Calculated properties

Within Stillinger-Weber (force field), CdZn₅S₄Se₂ (#156) (pressurized to 1 GPa) is found to have a volume per atom of 21.3 Å³/atom.

Al7AsSb6 (R3m) was studied in PET-MAD-S 1.6 (machine-learned potential), where its C44 equals 25.12 GPa, its VRH Poisson's ratio equals 0.274, its hardness (Vickers, empirical estimate) equals 4.240 GPa, its isotropic aggregate VP equals 4.676 km s⁻¹, its vt (polycrystal) equals 2.608 km s⁻¹ and its Debye temperature ΘD from the average sound velocity equals 282.8 K.

Within GGA-PBEsol, Cr₂Tl (#139) is found to have a C13 of 141.7 GPa, a C33 of 181.2 GPa, a C44 of 82.63 GPa, a VRH Poisson's ratio of 0.316, an isotropic aggregate VP of 4.740 km s⁻¹ and a vt (polycrystal) of 2.459 km s⁻¹.

purple gold (AuAl₂) was studied in HSE12+SOC (remark: without LO-TO splitting), where its maximum zone-center phonon frequency (no LO-TO splitting) equals 264 cm^-1.

Ti5VC3N3 (P3m1) was studied in r²SCAN, where its volume per atom equals 9.6 Å³/atom.

Within r²SCAN, PdSi2 (I4/mcm) is found to have a D(E) averaged from about 0.2 eV below to about 0.2 eV above EF of 0.341 states/eV per atom.

B₃N₂P (#119) (pressurized to 9 GPa) was studied in SCAN, where its computed band gap equals 1.55 eV.

Within PBEsol+D3(BJ), InAl₃P₂Sb₂ (#5) (same cell size and shape as InGa₃P₂Sb₂) is found to have a computed band gap of 1.10 eV.

Within GGA-PBEsol, Cu₂Ga (#164) (remark: without LO-TO splitting) is found to have a maximum zone-center phonon frequency (no LO-TO splitting) of 223 cm^-1.

Cu₃Sc₃SiSe₈ (#81) was studied in HSE (remark: without LO-TO splitting), where its maximum zone-center phonon frequency (no LO-TO splitting) equals 423 cm^-1.

Within r²SCAN, TaPt (#129) is found to have a formation energy of -0.68 eV atom⁻¹.

Be₂Cd₂STe₃ (#25) was studied in BLYP+D4, where its lowest zone-centre optic mode frequency (negative when imaginary) equals 20.71 cm^-1.

Within LAK, Hf₂Nb₅VS₁₂ (#1) (remark: doubtful: it includes the strain energy of another functional's geometry) is found to have a HfNb₃S₆–HfV₃S₆ mixing energy (R3̄ endmembers as reference) of 3.476 meV per atom.

Within r2SCAN+rVV10, 2H-WS₂ (pressurized to 4.5 GPa) is found to have a volume per atom of 16.8 Å³/atom. Experiment gives WS2 (P63/mmc) at ambient pressure a volume of 17.68 Å³/atom (diffraction).

Within OFR2, ordered Cd₀.₂₅Hg₀.₇₅Se (#215) is found to have a volume per atom of 28.9 Å³/atom.

Within LDA, GaB₂P₂Sb (#156) is found to have a formation energy of 0.02 eV atom⁻¹.